Relaxed structures from a DFT study of W on Mg's site in MgAl2O4 (Fd-3m)

They can include metastable forms and reference structures, such as a clean host or a free molecule. Learned potentials proposed many of the starting structures, and made any amorphous part.

A periodic cell (Al24Mg11O48W, charge +3, atomic moments summing to 0.9 μB), relaxed in r2SCAN with forces of up to 0.16 eV/Å left:
84
Lattice="-8.0847 -4.0424 4.0424 -4.0424 4.0424 8.0847 -4.0424 8.0847 -4.0424" pbc="T T T"
Al -4.039 5.927 -2.02
O -5.914 6.186 -1.935
O -4.122 6.194 -0.151
O -5.909 7.985 -0.154
Al -2.108 2.018 0.009
O -10.063 3.947 -0.04
Al -7.99 4.038 0.004
Al -6.039 6.068 -0.02
O -3.946 1.901 0.12
O -6.144 4.165 0.098
O -7.978 5.953 0.095
Mg -7.075 1.011 1.019
W -11.121 5.05 1.003
Mg -7.069 9.09 0.996
O -3.946 0.114 1.905
O -10.218 1.887 1.904
O -2.103 1.89 1.903
O -7.986 4.177 1.892
O -6.141 5.963 1.882
Al -2.107 -0.01 2.007
Al -4.054 2.027 2.026
Al -6.036 4.043 2.019
Al -7.989 6.071 2
O -5.96 2.143 2.128
O -12.16 3.946 2.064
O -4.138 3.928 2.115
O -10.068 6.155 2.058
O -8.222 7.949 2.109
O -8.179 -0.14 2.158
Mg -5.055 -0.988 3.013
Mg -9.088 3.039 3.036
Mg -5.03 7.047 3.025
O -9.963 -0.141 3.943
O -4.149 2.133 3.93
O -5.944 3.96 3.919
O -8.24 6.144 3.883
O -10.014 7.95 3.902
O -8.125 -1.931 3.994
Al -8.086 0.123 4.036
Al -6.056 2.059 4.028
Al -4.042 4.038 4.019
Al -8.095 8.045 4.028
Al -12.119 4.037 4.134
O -10.23 4.178 4.138
O -12.027 5.952 4.146
Al -10.122 6.072 4.135
O -6.185 0.113 4.158
O -7.968 1.957 4.154
O -6.178 8.122 4.155
O -7.966 9.972 4.157
Mg -11.103 1.01 5.048
Mg -7.072 5.057 5.05
Mg -11.127 9.09 5.055
O -7.965 0.113 5.937
O -6.182 1.954 5.94
O -7.966 8.122 5.946
O -12.024 4.165 5.98
O -3.921 4.161 5.971
O -10.241 5.964 5.983
Al -6.065 0.122 6.059
Al -8.093 2.059 6.067
Al -10.103 4.043 6.087
Al -12.143 6.067 6.084
Al -6.049 8.04 6.073
O -9.993 2.143 6.161
O -8.202 3.961 6.179
O -5.908 6.138 6.214
O -14.058 6.186 6.207
O -12.277 7.985 6.214
Mg -9.109 -0.988 7.069
Mg -5.059 3.024 7.062
Mg -9.097 7.048 7.093
O -8.192 2.133 7.974
O -10.006 3.928 7.984
O -12.275 6.196 8
Al -10.096 2.028 8.067
Al -8.103 4.038 8.08
Al -14.144 5.927 8.082
O -10.217 0.115 8.176
O -12.003 1.902 8.175
O -6.149 4.16 8.202
Al -10.116 -0.01 10.014
O -10.219 1.891 10.017
Al -12.113 2.019 10.013

A periodic cell (Al24Mg11O48W, charge +4), relaxed in r2SCAN with forces of up to 0.37 eV/Å left:
84
Lattice="-8.0847 -4.0424 4.0424 -4.0424 4.0424 8.0847 -4.0424 8.0847 -4.0424" pbc="T T T"
Al -1.98 3.949 -1.97
Al -4.039 5.867 -1.98
O -5.9 6.176 -1.907
O -10.18 3.902 -0.201
O -4.14 6.17 -0.112
O -5.91 7.97 -0.133
Al -2.141 1.971 0.041
Al -8.073 4.049 -0.041
Al -6.082 6.071 -0.008
O -3.96 1.893 0.149
O -8 5.986 0.083
O -6.242 4.138 0.186
Mg -7.096 1.001 1.038
Mg -7.091 9.088 0.991
W -10.824 4.918 1.164
O -8.744 4.345 1.727
O -3.96 0.104 1.926
O -2.098 1.86 1.92
O -6.237 5.88 1.917
Al -2.127 -0.024 2.03
O -10.226 1.834 1.951
Al -4.039 1.994 2.046
Al -5.854 4.046 2.014
Al -8.069 6.121 2.016
O -5.981 2.183 2.121
O -4.065 3.917 2.103
O -12.066 3.975 2.081
O -10.156 6.302 2.149
O -8.222 7.966 2.144
O -8.137 -0.204 2.216
Mg -5.112 -0.981 3.002
Mg -5.07 7.011 3.03
Mg -9.161 3.005 3.105
O -4.159 2.137 3.92
O -5.953 3.976 3.875
O -8.259 6.125 3.903
O -9.89 -0.22 3.994
Al -6.056 2.074 4.041
Al -4.012 4.025 4.023
O -10.008 7.97 3.964
Al -8.037 0.127 4.076
Al -8.104 8.024 4.074
O -7.829 -2.141 4.174
O -6.166 0.152 4.182
O -7.961 1.972 4.152
Al -12.14 4.034 4.198
O -10.266 4.185 4.175
O -12.042 5.947 4.19
Al -10.141 6.093 4.203
O -6.178 8.079 4.204
O -7.969 9.928 4.206
Mg -11.033 1 5.041
Mg -7.059 5.053 5.072
Mg -11.144 9.107 5.07
O -3.926 4.13 5.923
O -7.962 0.164 5.957
O -6.17 1.993 5.957
O -12.047 4.146 6.026
O -10.271 5.956 6.034
O -7.958 8.069 6.012
Al -6.073 0.163 6.102
Al -8.084 2.083 6.083
Al -10.115 4.046 6.125
Al -12.17 6.051 6.107
O -9.983 2.159 6.16
O -8.208 3.977 6.198
O -14.067 6.141 6.208
O -12.282 7.971 6.207
O -5.853 6.085 6.278
Mg -9.073 -1.006 7.05
Mg -5.021 3.033 7.104
Mg -9.142 7.033 7.149
O -8.193 2.142 7.981
O -10.016 3.924 8.009
O -12.314 6.207 8.041
Al -10.089 2.015 8.059
Al -8.118 4.026 8.098
Al -14.166 5.886 8.091
O -10.202 0.094 8.15
O -12.003 1.883 8.152
O -6.153 4.138 8.24
Al -10.121 -0.041 9.977
O -10.218 1.865 9.986
Al -12.086 1.975 9.986

A periodic cell (Al24Mg11O48W, charge +4), relaxed in r2SCAN with forces of up to 0.18 eV/Å left:
84
Lattice="-8.0847 -4.0424 4.0424 -4.0424 4.0424 8.0847 -4.0424 8.0847 -4.0424" pbc="T T T"
Al -3.98 5.997 -2.119
O -5.871 6.29 -1.979
O -4.031 6.318 -0.259
O -5.87 8.044 -0.231
O -10.06 3.857 -0.058
Al -5.857 6.138 -0.071
Al -2.166 2.032 -0.014
Al -8.035 4.029 -0.01
O -6.182 4.295 0.026
O -4.015 1.925 0.103
O -8.448 5.855 0.208
W -10.787 5.42 0.635
Mg -7.112 1.007 1.017
Mg -7.089 9.106 0.971
O -11.841 4.329 1.721
O -6.177 6.056 1.767
O -3.987 0.136 1.894
O -10.194 1.885 1.87
O -2.187 1.941 1.89
O -7.942 4.171 1.906
Al -2.142 0.072 1.954
Al -4.097 2.063 2
Al -6.065 4.104 1.977
Al -8.03 6.086 2.031
O -5.991 2.169 2.127
O -4.177 3.991 2.091
O -8.249 7.964 2.074
O -8.197 -0.16 2.162
O -10.074 6.134 2.19
Mg -5.08 -0.947 2.96
Mg -9.113 3.057 3.004
Mg -5.043 7.072 3.01
O -10.022 -0.122 3.913
O -4.212 2.149 3.904
O -5.96 4.069 3.885
O -8.227 6.189 3.892
O -10.018 7.99 3.915
O -8.319 -1.969 4
Al -8.169 0.075 4.047
Al -6.098 2.249 4.017
Al -4.055 4.072 4.014
Al -8.097 8.076 4.005
O -7.932 1.916 4.099
Al -12.067 4.14 4.101
O -10.203 4.211 4.145
Al -10.115 6.1 4.129
O -6.183 8.145 4.131
O -7.966 9.979 4.109
O -12.022 5.999 4.161
O -6.357 -0.373 4.284
Mg -11.126 1.04 4.981
Mg -7.128 5.091 5.054
Mg -11.129 9.12 5.056
O -6.18 1.921 5.865
O -3.992 4.123 5.907
O -7.985 8.182 5.926
O -8.033 0.164 5.969
Al -8.102 2.048 6.036
O -12.023 4.174 5.956
O -10.238 5.982 5.981
Al -6.074 8.06 6.044
Al -6.106 0.083 6.095
O -10.008 2.163 6.077
Al -10.113 4.076 6.054
Al -12.141 6.088 6.071
O -8.216 3.939 6.165
O -14.054 6.177 6.17
O -5.978 6.162 6.185
O -12.29 8.017 6.198
Mg -9.126 -0.998 7.064
Mg -5.088 3.032 7.069
Mg -9.12 7.108 7.061
Al -10.127 2.023 7.887
O -8.247 2.139 7.981
O -10.037 3.899 7.986
O -12.253 6.201 7.972
Al -8.141 4.052 8.06
Al -14.142 5.957 8.06
O -10.22 0.178 8.198
O -11.967 1.944 8.198
O -6.227 4.17 8.177
Al -10.15 -0.052 10.035
Al -12.213 1.997 10.033
O -10.403 1.759 10.496

A periodic cell (Al24Mg11O48W, charge +1, atomic moments summing to 2.7 μB), relaxed in r2SCAN with forces of up to 0.20 eV/Å left:
84
Lattice="-8.0847 -4.0424 4.0424 -4.0424 4.0424 8.0847 -4.0424 8.0847 -4.0424" pbc="T T T"
Al -4.049 6.066 -2.034
O -5.959 6.17 -1.921
O -9.996 3.859 -0.127
O -4.146 6.176 -0.121
O -5.959 7.977 -0.116
Al -2.108 2.018 -0.004
Al -8.014 4.033 -0.022
Al -6.043 6.071 -0.017
O -3.971 1.904 0.111
O -6.156 4.15 0.106
O -7.947 5.952 0.107
W -10.935 5.242 0.813
Mg -7.076 1.011 1.006
Mg -7.084 9.099 0.99
O -3.964 0.096 1.918
O -10.216 1.901 1.895
O -2.158 1.909 1.901
O -8.002 4.174 1.888
O -6.154 5.952 1.903
Al -2.042 -0.001 2.014
Al -4.066 2.008 2.027
Al -6.059 4.044 2.013
Al -8.014 6.084 2.022
O -8.202 -0.117 2.13
O -5.976 2.142 2.129
O -12.258 3.923 2.13
O -4.163 3.924 2.119
O -8.209 7.975 2.115
O -9.999 6.195 2.196
Mg -9.12 3.051 3.021
Mg -5.045 7.079 3.006
Mg -5.099 -1.037 3.055
O -8.285 -1.904 3.919
O -10.007 -0.112 3.92
O -4.171 2.14 3.933
O -5.965 3.95 3.922
O -8.204 6.181 3.92
O -10.006 7.985 3.923
Al -8.111 0.083 4.022
Al -6.076 2.053 4.034
Al -4.055 4.037 4.018
Al -12.134 4.051 4.03
Al -8.098 8.086 4.042
O -7.995 1.947 4.149
Al -10.112 6.077 4.102
O -6.178 8.169 4.137
O -7.974 9.986 4.135
O -6.195 0.155 4.152
O -10.225 4.174 4.152
O -12.02 5.969 4.155
Mg -11.13 1.007 5.048
Mg -7.093 5.052 5.048
Mg -11.13 9.108 5.047
O -7.974 0.104 5.93
O -12.021 4.163 5.944
O -7.981 8.188 5.945
O -6.194 1.949 5.952
O -3.934 4.168 5.961
O -10.232 5.965 5.965
Al -6.062 0.087 6.068
Al -8.105 2.046 6.06
Al -10.117 4.043 6.063
Al -12.143 6.061 6.059
Al -6.083 8.08 6.055
O -10.009 2.132 6.157
O -8.214 3.944 6.174
O -14.049 6.173 6.164
O -5.966 6.172 6.169
O -12.255 7.986 6.173
Mg -9.104 -1.021 7.051
Mg -5.063 3.045 7.082
Mg -9.098 7.077 7.068
O -8.213 2.123 7.96
O -10.022 3.923 7.967
O -12.244 6.175 7.97
Al -10.116 2.018 8.053
Al -8.115 4.031 8.09
Al -14.15 5.996 8.071
O -10.23 0.1 8.156
O -12.033 1.903 8.159
O -6.205 4.155 8.189
Al -10.106 -0.013 10.019
O -10.233 1.898 9.954
Al -12.152 2.034 10.019

A periodic cell (Al52Mg25O104W, charge +4), relaxed in r2SCAN with forces of up to 0.10 eV/Å left:
182
Lattice="12.1271 4.0424 0 4.0424 0 12.1271 0 -12.1271 4.0424" pbc="T T T"
Mg 9.114 1.006 1.003
O 10.027 -2.171 1.934
O 1.899 -2.12 1.89
O 4.142 0.114 1.897
O 12.246 0.059 1.901
Al 2.041 -4.086 2.028
Al 8.108 -2.041 2.038
Al 6.125 -0.025 2.034
Al 12.131 1.872 2.015
O 3.926 -4.157 2.126
O 6.19 -1.913 2.127
O 8.014 -0.12 2.132
O 10.275 2.185 2.096
Mg 7.032 -5.045 3.024
Mg 11.1 -1.016 3.033
Mg 3.058 -1.043 3.059
O 6.154 -8.21 3.94
O 3.923 -5.953 3.942
O 2.125 -4.136 3.922
O 7.993 -1.912 3.937
O 6.193 -0.102 3.92
O 12.053 2.186 3.875
Al 8.043 -8.092 4.027
Al 9.959 -6.061 4.049
Al 2.039 -6.025 4.04
O 12.114 -6.049 4.027
O 10.272 -4.207 3.969
Al 4.052 -4.036 4.043
Al 6.077 -2.025 4.046
Al 8.112 0.001 4.037
Al 10.117 2.024 4.042
Al 12.129 -3.902 4.05
O 1.89 0.122 4.134
O 10.031 0.138 4.139
O 8.233 1.929 4.124
O 4.139 -10.243 4.168
O 1.897 -7.997 4.176
O 10.016 -7.955 4.169
O 8.145 -6.174 4.16
O 5.952 -3.929 4.158
O 4.165 -2.133 4.154
O 12.245 -2.09 4.166
Mg 5.056 0.999 5.037
W 1.012 -11.119 5.053
Mg 5.043 -7.073 5.055
Mg 9.096 -3.038 5.062
Mg 13.138 1.018 5.058
O 6.002 -10.231 5.946
O 8.15 -7.966 5.948
O 10.011 -6.183 5.945
O 12.248 -3.95 5.948
O 4.149 -3.92 5.949
O 5.954 -2.126 5.949
O 8.218 0.13 5.933
O 10.022 1.941 5.932
O 1.907 -6.127 5.957
O 2.038 -10.094 6.082
Al 4.189 -10.117 6.062
O 3.877 -8.256 6.141
Al 9.962 -8.081 6.064
O 12.11 -8.103 6.079
Al 2.017 -7.94 6.07
Al 8.035 -6.043 6.085
Al 6.053 -4.032 6.069
Al 4.045 -2.024 6.057
Al 12.108 -1.974 6.088
Al 10.114 0.019 6.067
Al 14.153 4.022 6.107
O 6.153 -5.95 6.178
O 7.974 -4.154 6.181
O 2.123 -1.904 6.178
O 10.216 -1.905 6.171
O 3.92 -0.104 6.158
O 12.015 -0.091 6.181
Mg 7.102 -1.013 7.025
Mg 7.077 -9.099 7.093
Mg 3.042 -5.013 7.086
Mg 11.076 -5.014 7.118
O 3.876 -10.035 7.918
O 2.096 -8.254 7.924
O 10.269 -8.163 7.921
O 7.967 -5.96 7.976
O 6.166 -4.152 7.983
O 3.942 -1.906 7.974
O 12.012 -1.912 7.977
O 10.21 -0.104 7.978
Al 4.037 -0.022 8.046
Al 4.038 -8.09 8.076
Al 6.042 -6.065 8.079
Al 8.066 -4.034 8.099
Al 10.094 -2.005 8.097
Al 12.125 0.008 8.1
O 5.958 0.11 8.139
Al 14.151 2.01 8.096
Al 2.016 -10.111 8.23
Al 12.123 -8.083 8.234
O 5.924 -7.993 8.162
O 4.121 -6.2 8.171
O 12.245 -6.187 8.183
O 9.972 -3.91 8.222
O 8.172 -2.107 8.219
O 14.036 0.111 8.202
O 12.244 1.912 8.211
Mg 9.099 -7.069 9.097
Mg 5.049 -3.034 9.099
Mg 13.131 -3.034 9.094
Mg 9.094 1.013 9.097
O 4.132 -8.008 9.96
O 12.236 -7.973 10.047
O 5.931 -6.199 9.975
O 14.028 -6.184 10.042
O 8.168 -3.914 10.021
O 9.975 -2.11 10.024
Al 6.073 -0.003 9.954
O 4.177 0.12 10.013
O 12.243 0.107 10.005
O 14.039 1.896 9.999
Al 8.102 -10.094 10.085
Al 6.06 -8.095 10.081
Al 4.028 -6.089 10.091
Al 10.096 -4.032 10.127
Al 8.085 -2.023 10.109
Al 14.146 -0.016 10.106
Al 12.136 2.016 10.107
O 6.181 -10 10.179
O 7.974 -8.194 10.2
O 10.216 -5.95 10.22
Al 12.105 -6.047 10.157
O 3.939 -4.171 10.218
O 12.022 -4.155 10.226
O 14.255 -1.932 10.219
O 10.219 2.12 10.225
O 6.144 -1.86 10.268
O 7.926 -0.083 10.272
Mg 3.033 -9.081 11.117
Mg 7.075 -5.108 11.091
Mg 11.169 -1.041 11.118
Mg 15.134 3.004 11.089
Mg 11.107 -9.108 11.162
O 7.975 -10.005 12.003
O 6.163 -8.212 12
O 14.27 -8.191 12.039
O 3.933 -5.994 12.011
O 12.013 -5.953 12.04
O 10.214 -4.149 12.028
O 7.921 -1.864 12.05
O 14.273 -0.131 12.029
O 12.036 2.141 12.027
Al 6.087 -10.098 12.069
Al 8.086 -8.085 12.115
Al 10.094 -6.064 12.14
Al 4.032 -4.104 12.106
Al 6.063 -2.178 12.121
Al 14.156 -2.05 12.133
O 6.08 -0.021 12.112
Al 8.239 -0.011 12.13
Al 10.147 2.024 12.109
O 4.164 -10.228 12.192
O 9.99 -7.974 12.242
O 8.188 -6.182 12.239
Al 12.127 -4.052 12.151
O 5.952 -3.992 12.235
O 4.168 -2.124 12.246
O 10.054 0.104 12.241
O 14.055 -3.969 12.269
O 12.26 -2.157 12.262
Mg 5.062 -7.094 13.137
Mg 9.096 -3.033 13.145
Mg 13.134 -7.076 13.151
Al 4.051 -10.112 14.005
O 8.193 -7.978 14.027
O 9.983 -6.183 14.044
O 5.947 -10.235 14.051
Al 10.097 -8.089 14.141
Al 8.087 -6.075 14.147
O 12.261 -3.961 14.072
Al 14.152 -4.055 14.155
O 3.97 -8.255 14.317
O 12.015 -8.189 14.271
O 6.166 -5.974 14.273
O 14.317 -5.991 14.317
Mg 7.104 -9.073 15.136

A periodic cell (Al52Mg25O104W, charge +2, atomic moments summing to 1.9 μB), relaxed in r2SCAN:
182
Lattice="12.1271 4.0424 0 4.0424 0 12.1271 0 -12.1271 4.0424" pbc="T T T"
Mg 9.1 1.008 1.008
O 1.905 -2.118 1.903
O 10.006 -2.143 1.919
O 4.141 0.116 1.903
O 12.241 0.092 1.907
Al 2.03 -4.059 2.027
Al 8.091 -2.026 2.026
Al 6.088 -0.011 2.029
Al 12.124 1.95 2.025
O 3.929 -4.151 2.132
O 6.175 -1.911 2.13
O 7.988 -0.112 2.132
O 10.235 2.149 2.121
Mg 7.06 -5.048 3.029
Mg 11.109 -1.011 3.033
Mg 3.052 -1.031 3.051
O 6.165 -8.2 3.934
O 3.928 -5.955 3.934
O 12.028 -5.963 3.943
O 10.233 -4.169 3.944
O 2.13 -4.144 3.929
O 7.981 -1.91 3.933
O 6.177 -0.107 3.928
O 12.029 2.148 3.915
Al 8.068 -8.089 4.036
Al 10.035 -6.058 4.04
Al 2.03 -6.047 4.039
Al 4.049 -4.042 4.047
Al 12.123 -3.972 4.04
Al 6.071 -2.024 4.047
Al 8.092 0.001 4.041
Al 10.106 2.02 4.046
O 1.903 0.118 4.138
O 10.007 0.12 4.148
O 8.207 1.918 4.144
O 4.138 -10.226 4.161
O 1.904 -7.991 4.163
O 10.013 -7.966 4.161
O 8.178 -6.174 4.157
O 5.955 -3.933 4.156
O 4.161 -2.135 4.158
O 12.241 -2.116 4.158
W 1.01 -11.116 5.052
Mg 5.052 -7.071 5.054
Mg 9.093 -3.031 5.055
Mg 5.056 1.008 5.051
Mg 13.139 1.012 5.058
O 10.011 -6.179 5.948
O 12.243 -3.947 5.949
O 8.202 0.118 5.946
O 10.004 1.921 5.947
O 5.971 -10.221 5.951
O 8.179 -7.971 5.951
O 1.909 -6.157 5.954
O 4.152 -3.931 5.956
O 5.957 -2.13 5.955
Al 4.113 -10.104 6.068
Al 10.037 -8.088 6.069
Al 2.025 -8.014 6.071
Al 8.065 -6.053 6.075
Al 6.062 -4.039 6.067
Al 4.048 -2.026 6.065
Al 12.117 -2.001 6.076
Al 2.025 -0.008 6.082
Al 10.108 0.006 6.065
O 2.121 -10.008 6.164
O 3.915 -8.213 6.164
O 12.03 -8.185 6.163
O 6.167 -5.953 6.177
O 7.979 -4.153 6.178
O 2.131 -1.906 6.173
O 10.216 -1.912 6.173
O 3.928 -0.109 6.167
O 12.016 -0.103 6.175
Mg 7.075 -9.096 7.083
Mg 3.036 -5.039 7.08
Mg 11.092 -5.028 7.101
Mg 7.085 -1.01 7.056
O 3.915 -10.007 7.958
O 2.12 -8.213 7.959
O 10.233 -8.184 7.958
O 7.976 -5.955 7.976
O 6.172 -4.153 7.978
O 3.934 -1.907 7.977
O 12.014 -1.914 7.975
O 10.213 -0.108 7.975
Al 4.044 -8.082 8.086
Al 6.059 -6.064 8.084
Al 8.076 -4.037 8.093
Al 10.099 -2.012 8.091
Al 4.039 -0.009 8.069
Al 12.126 0.003 8.089
Al 14.145 2.015 8.086
Al 2.025 -10.102 8.155
Al 12.122 -8.089 8.156
O 5.945 -7.981 8.186
O 4.143 -6.182 8.188
O 12.243 -6.18 8.182
O 9.983 -3.919 8.209
O 8.185 -2.12 8.204
O 5.954 0.112 8.177
O 14.037 0.109 8.195
O 12.237 1.912 8.197
Mg 9.095 -7.073 9.099
Mg 5.053 -3.033 9.094
Mg 13.137 -3.028 9.097
Mg 9.098 1.012 9.094
O 4.145 -7.984 9.985
O 12.238 -7.972 10.013
O 5.946 -6.182 9.99
O 14.034 -6.177 10.012
O 8.184 -3.924 10.007
O 9.988 -2.121 10.008
Al 6.07 -0.005 10.035
O 4.162 0.117 10.012
O 12.237 0.107 9.998
O 14.035 1.903 9.993
Al 8.09 -10.102 10.101
Al 6.063 -8.087 10.1
Al 4.039 -6.069 10.102
Al 12.117 -6.054 10.127
Al 10.102 -4.036 10.116
Al 8.087 -2.023 10.105
Al 14.146 -0.007 10.104
Al 12.128 2.016 10.102
O 6.176 -9.996 10.204
O 7.974 -8.195 10.212
O 10.217 -5.951 10.214
O 3.935 -4.154 10.217
O 12.02 -4.152 10.216
O 6.163 -1.894 10.233
O 14.259 -1.916 10.218
O 7.959 -0.099 10.235
O 10.215 2.13 10.22
Mg 3.032 -9.088 11.117
Mg 11.112 -9.099 11.132
Mg 7.074 -5.072 11.108
Mg 11.136 -1.02 11.118
Mg 15.141 3.011 11.098
O 7.975 -9.998 12.017
O 6.17 -8.2 12.015
O 14.263 -8.194 12.027
O 3.933 -5.966 12.016
O 12.017 -5.952 12.025
O 10.216 -4.15 12.02
O 7.959 -1.895 12.029
O 6.163 -0.101 12.03
O 14.264 -0.113 12.021
O 12.026 2.136 12.019
Al 6.075 -10.099 12.105
Al 8.088 -8.082 12.121
Al 10.103 -6.062 12.13
Al 4.036 -4.066 12.117
Al 12.127 -4.044 12.133
Al 6.069 -2.094 12.121
Al 14.151 -2.028 12.129
Al 8.158 -0.007 12.123
Al 10.123 2.025 12.119
O 4.157 -10.22 12.222
O 9.997 -7.973 12.237
O 8.194 -6.174 12.236
O 5.952 -3.952 12.239
O 14.045 -3.943 12.248
O 4.161 -2.12 12.244
O 12.246 -2.139 12.246
O 10.017 0.11 12.24
Mg 5.056 -7.078 13.136
Mg 13.134 -7.074 13.14
Mg 9.097 -3.034 13.14
O 8.198 -7.971 14.031
O 9.995 -6.174 14.04
O 12.245 -3.941 14.049
O 5.948 -10.224 14.053
Al 4.039 -10.102 14.079
Al 10.106 -8.082 14.143
Al 8.09 -6.064 14.145
Al 14.146 -4.042 14.148
O 3.944 -8.213 14.277
O 12.019 -8.194 14.265
O 6.172 -5.962 14.264
O 14.276 -5.965 14.277
Mg 7.095 -9.076 15.14

A periodic cell (Al52Mg25O104W, atomic moments summing to 3.4 μB), relaxed in r2SCAN with forces of up to 0.13 eV/Å left:
182
Lattice="12.1271 4.0424 0 4.0424 0 12.1271 0 -12.1271 4.0424" pbc="T T T"
Mg 9.08 1 0.995
O 1.9 -2.183 1.897
O 9.985 -2.128 1.905
O 4.197 0.127 1.911
O 12.228 0.072 1.904
Al 2.023 -4.062 2.016
Al 8.08 -2.022 2.018
Al 6.081 0 2.018
Al 12.106 1.954 2.011
O 3.935 -4.156 2.124
O 6.173 -1.908 2.125
O 7.976 -0.111 2.129
O 10.183 2.094 2.138
Mg 7.071 -5.045 3.028
Mg 2.977 -0.96 2.978
Mg 11.1 -1.02 3.035
O 6.165 -8.195 3.927
O 3.934 -5.937 3.93
O 11.984 -5.907 3.897
O 2.13 -4.142 3.926
O 10.206 -4.133 3.929
O 7.968 -1.907 3.929
O 6.177 -0.101 3.929
O 12.015 2.12 3.931
Al 8.074 -8.08 4.031
Al 10.108 -6.057 4.037
Al 2.022 -6.039 4.036
Al 4.038 -4.022 4.031
Al 12.128 -4.028 4.043
Al 6.05 -2.01 4.032
Al 8.083 0.001 4.044
Al 10.099 2.015 4.041
O 9.973 -7.977 4.141
O 8.189 -6.168 4.147
O 5.949 -3.92 4.144
O 4.13 -2.103 4.129
O 4.139 -10.22 4.168
O 1.922 -7.932 4.168
O 12.239 -2.114 4.156
O 1.912 0.13 4.199
O 9.991 0.108 4.157
O 8.191 1.914 4.159
Mg 5.07 -7.047 5.039
Mg 9.092 -3.019 5.049
Mg 5.063 1.007 5.064
Mg 13.142 1.013 5.054
W 1.246 -11.15 5.288
O 5.982 -10.203 5.947
O 8.181 -7.973 5.946
O 9.989 -6.183 5.948
O 4.153 -3.916 5.944
O 5.947 -2.12 5.942
Al 10.07 -8.107 6.045
O 1.916 -6.11 5.96
O 12.251 -3.889 5.964
Al 4.034 -2.009 6.048
O 8.19 0.113 5.956
O 9.995 1.917 5.953
Al 4.115 -10.062 6.089
O 11.942 -8.309 6.117
Al 2.049 -7.96 6.092
Al 8.085 -6.055 6.055
Al 6.066 -4.031 6.055
Al 12.119 -1.993 6.062
Al 10.1 0.009 6.067
O 3.979 -8.14 6.197
O 6.18 -5.939 6.17
O 7.979 -4.143 6.166
O 2.124 -1.906 6.179
O 10.212 -1.9 6.172
O 3.927 -0.101 6.176
O 12.01 -0.091 6.177
O 2.21 -9.785 6.253
Mg 11.134 -5.058 7.044
Mg 7.082 -9.086 7.085
Mg 3.05 -5.022 7.088
Mg 7.075 -1.017 7.068
O 3.957 -9.978 7.997
O 10.219 -8.197 7.963
O 2.157 -8.139 8.019
O 7.982 -5.95 7.968
O 6.181 -4.146 7.965
O 3.928 -1.909 7.967
O 12.014 -1.895 7.975
O 10.211 -0.103 7.977
Al 4.064 -8.057 8.101
Al 12.126 -8.101 8.097
Al 6.075 -6.052 8.085
Al 8.095 -4.04 8.073
Al 10.108 -2.019 8.08
Al 4.037 0.004 8.078
Al 12.123 0.011 8.087
Al 14.148 2.027 8.091
Al 2.048 -10.06 8.159
O 5.969 -7.962 8.203
O 4.167 -6.152 8.2
O 12.254 -6.175 8.184
O 10.009 -3.936 8.18
O 8.203 -2.131 8.187
O 5.954 0.108 8.18
O 14.036 0.12 8.198
O 12.236 1.918 8.198
Mg 9.098 -7.076 9.087
Mg 5.042 -3.043 9.078
Mg 13.123 -3.008 9.109
Mg 9.087 1.01 9.099
O 4.165 -7.963 10.003
O 12.227 -7.969 10.002
O 5.962 -6.166 9.997
O 14.034 -6.157 10.027
O 8.204 -3.938 9.984
O 9.997 -2.133 9.99
O 4.146 0.106 9.975
O 12.235 0.116 9.996
O 14.042 1.923 10.004
Al 8.084 -10.103 10.11
Al 6.073 -8.075 10.111
Al 14.143 -8.082 10.126
Al 4.045 -6.057 10.105
Al 12.118 -6.061 10.111
Al 10.108 -4.045 10.096
Al 8.086 -2.03 10.097
Al 6.051 -0.024 10.069
Al 14.146 0.009 10.106
Al 12.128 2.028 10.104
O 6.177 -9.988 10.218
O 7.981 -8.191 10.22
O 10.214 -5.956 10.21
O 3.928 -4.155 10.21
O 12.014 -4.153 10.212
O 6.184 -1.95 10.183
O 14.256 -1.902 10.214
O 7.968 -0.115 10.22
O 10.21 2.132 10.213
Mg 3.042 -9.075 11.129
Mg 11.111 -9.095 11.122
Mg 7.092 -5.061 11.107
Mg 11.115 -1.011 11.107
Mg 15.175 3.044 11.132
O 6.119 -0.226 11.941
O 7.975 -9.995 12.018
O 6.178 -8.191 12.019
O 14.252 -8.19 12.022
O 3.925 -5.962 12.011
O 12.01 -5.952 12.016
O 10.211 -4.154 12.011
O 7.977 -1.926 12.013
O 14.25 -0.116 12.012
O 12.012 2.133 12.009
Al 6.064 -10.102 12.127
Al 8.085 -8.085 12.134
Al 10.104 -6.063 12.127
Al 4.032 -4.066 12.117
Al 12.121 -4.041 12.125
Al 6.056 -2.089 12.104
Al 14.139 -2.021 12.121
Al 8.099 -0.019 12.125
Al 10.108 2.023 12.115
O 4.155 -10.211 12.236
O 9.993 -7.975 12.24
O 8.198 -6.176 12.24
O 5.949 -3.97 12.225
O 14.03 -3.925 12.234
O 4.141 -2.177 12.224
O 12.229 -2.13 12.231
O 10.003 0.114 12.227
Mg 5.056 -7.067 13.131
Mg 13.132 -7.068 13.139
Mg 9.099 -3.035 13.139
O 5.955 -10.228 14.031
O 8.185 -7.98 14.047
O 9.995 -6.174 14.039
O 12.23 -3.928 14.033
Al 10.098 -8.085 14.147
Al 14.146 -4.036 14.147
Al 4.041 -10.1 14.15
O 3.931 -8.175 14.247
Al 8.087 -6.065 14.151
O 14.248 -5.94 14.246
O 12.009 -8.191 14.252
O 6.178 -5.959 14.256
Mg 7.047 -9.098 15.176
